Task: estimate the PBE+D3(BJ) result for a sheet of 2H-WSSe (layer number N = 1) (remark: doubtful).
Answer: VBM depth below vacuum 5.02 eV

Q: What does PBE+D3(BJ) give for ordered Na0.75Li0.25S in #187?
A: The electron band mass is 0.45 m_0.

Q: What does PBEsol give for a neutral In vacancy defect (Vac_In) in ordered InP0.75Sb0.25 in #215 (calculated in a cell of 32 atoms) (remark: doubtful)?
A: The total magnetization of the cell is 0.464 μB and the largest local spin magnetic moment μ_spin is 0.031 μB.

Task: estimate the PET-OMat-S (machine-learned potential) result for Co substituting for Fe in LiFeP in P4/nmm (1 in 8).
Answer: ΔE_sub -0.27 eV

Task: estimate the HSE06 result for a Se dopant on a Te site (Se_Te) in HgCdSTe in #160 (substitution level 1/7).
Answer: theoretical width of the largest electronic gap close to E_F 0.275 eV and theoretical E_LUMO − E_HOMO 0.275 eV

Q: What does PBEsol give for a P dopant on a C site (P_C) (site 3 of 3) in ZrHf3C3N in #160 (substitution level 1/12)?
A: The lattice parameter a is 3.282 Å, the lattice constant c is 32.05 Å, the average nearest-neighbor distance at the 6-coordinate dopant site is 2.434 Å and the per-atom volume change ΔV/V_0 is 2.587 %.

Task: estimate the PET-OMAD-S (machine-learned potential) result for a neutral Si vacancy in SrSi2 in P4132 (24-atom cell, Sr-rich).
Answer: E_form 0.33 eV

Q: What does optB88-vdW give for a Nb dopant on a W site (Nb_W) in MoW2Si6 in #69 (substitution level 1/6) (remark: doubtful: it includes the strain energy of another functional's geometry)?
A: The ΔE_sub is -0.36 eV.

Q: What does PBEsol give for a Cu2GeSe3(010) slab in #9 (film thickness 17.6 Å)?
A: The surface energy per unit area is 0.43 J/m2.

Task: estimate the PBEsol result for InGa2AlP4 in Cm.
Answer: minimum distance between any two atoms 2.340 Å

Experimentally, YOCl (P4/nmm) has a formation enthalpy of -3.53 eV/atom (powder, 298 K, oxide melt drop solution calorimetry).
Q: What does PBEsol give for tetragonal YOCl in P4/nmm?
A: The formation energy per atom is -3.34 eV per atom.

Task: estimate the PBE result for the (11-20) surface of TaNbN2 in P-6m2 (7.4 Å film).
Answer: work function 4.26 eV

Task: estimate the r2SCAN result for CoMnLa2Si2 in #115 (remark: doubtful).
Answer: electronic DOS in a window of about ±0.4 eV centered on the Fermi energy 0.785 states/eV per atom

Q: What does PBEsol give for a CdGePAs(11-20) slab in #160 (film thickness 10.2 Å)?
A: The conduction band minimum below the vacuum level is 4.75 eV.

Task: estimate the PBE result for a NbTi2CN2(10-10) slab in #164 (film thickness 10.6 Å).
Answer: average distance from each atom to its closest neighbor 2.055 Å, slab thickness between the outermost nuclei 9.591 Å and minimum distance between any two atoms 1.927 Å

Task: estimate the PBE+D3(BJ) result for a sheet of CdPb3O4 in P4mm (1 layer).
Answer: average distance from each atom to its closest neighbor 2.307 Å, height difference Δz between the highest and lowest atoms 6.500 Å and lattice parameter a 4.143 Å

Q: What does PBE+D3 give for ordered Sn0.25Si0.25Ge0.5 in #156?
A: The theoretical E_LUMO − E_HOMO is 0.000 eV.

Task: estimate the r2SCAN result for a Zn2CaSb2(10-11) slab in #164 (film thickness 13.8 Å) (remark: doubtful: it includes the strain energy of another functional's geometry).
Answer: surface energy per unit area 0.35 J/m2

Task: estimate the r2SCAN result for a neutral O vacancy defect (Vac_O) (site 3 of 8) in Ti2WNbO8 in #6 (calculated in a cell of 24 atoms).
Answer: electronic DOS in a window of about ±0.4 eV centered on the Fermi energy 0.361 states/eV per atom

Task: estimate the PBEsol result for Al2InAs3 in #119.
Answer: lattice parameter a 4.113 Å, lattice constant c 17.42 Å, mass per unit volume 4.436 g/cm3, average distance from each atom to its closest neighbor 2.493 Å and minimum distance between any two atoms 2.467 Å

Q: What does PET-MAD-S 1.6 (machine-learned potential) give for a Sb dopant on a Si site (Sb_Si) (site 1 of 2) in 4H-SiC (substitution level 1/16)?
A: The ΔE_sub is 3.87 eV.

Q: What does PBEsol give for As substituting for N (site 1 of 6) in In5AlN6 in P3m1 (1 in 18) (remark: doubtful: it includes the strain energy of another functional's geometry)?
A: The ΔE_sub is 1.45 eV.

Q: What does PBE+D3(BJ) give for a neutral Ga-on-S antisite (site 2 of 4) in In3Ga9Te2SeS9 in P31m (24-atom cell)?
A: The average outward movement of the atoms coordinating the defect site is 0.052 Å and the largest host-atom relaxation distance is 0.269 Å.

Task: estimate the optB88-vdW result for the (010) surface of Ti2HfCN2 in Imm2 (4.3 Å film).
Answer: electronic DOS in a window of about ±0.2 eV centered on the Fermi energy 0.492 states/eV per atom

Q: What does r2SCAN give for ZnCdGeO4 in #74 (remark: doubtful: it includes the strain energy of another functional's geometry)?
A: The formation energy per atom is -1.63 eV per atom.

Task: estimate the PBEsol result for a V2N(110) slab in #141 (film thickness 5.6 Å).
Answer: average distance from each atom to its closest neighbor 1.889 Å, slab thickness between the outermost nuclei 4.261 Å and minimum distance between any two atoms 1.825 Å

Q: What does BLYP give for a (001) film of Cu2Co (approx. thickness 11 Å, Ru instead of the outermost Cu)?
A: The net magnetization is 0.02 μB/atom.

Q: What does PBE give for ordered Zr0.5Ti0.5N in #166?
A: The atomic volume is 10.9 Å³ per atom.

Q: What does HSE06 give for Al4GaP4As in #160?
A: The theoretical smallest direct gap is 2.742 eV.

Task: estimate the r2SCAN result for a Nb3CN2(010) slab in #38 (film thickness 13.7 Å).
Answer: work function 4.26 eV

Q: What does PBEsol give for GaVO3 in #155?
A: The mass per unit volume is 5.704 g/cm3, the average distance from each atom to its closest neighbor is 1.948 Å, the lattice parameter a is 5.033 Å, the lattice constant c is 13.43 Å and the average distance from Ga to its 6 nearest neighbors is 2.009 Å.

Task: estimate the PBE result for a sheet of Cr2AsPS8 (remark: doubtful: it includes the strain energy of another functional's geometry).
Answer: alloy formation energy referenced to the corresponding CrPS4 and CrAsS4 sheets 2.731 meV/atom